As measured, YTiO3 (Pnma) has a volume of 11.55 Å³/atom (293 K, diffraction).
Task: estimate the LDA result for perovskite YTiO₃ [Pnma, No. 62].
Answer: average volume per atom 10.9 A^3/atom

Task: estimate the PBE+D3(BJ) result for Mo2Se3Te [P3m1].
Answer: lattice parameter a 3.332 Å and unit cell dimension c 12.97 Å

Q: What does PBE give for Pd6SiGe2 [P-6] (remark: doubtful: it includes the strain energy of another functional's geometry)?
A: The formation energy from the elements is -0.50 eV atom⁻¹.

Task: estimate the PBE result for the (100) surface of YCuCoP2 [I-4m2] (3.9 Å film).
Answer: average nearest-neighbor distance 2.306 Å, slab thickness d between the centres of the outermost atoms 5.228 Å and minimum atomic pair distance r_min 2.141 Å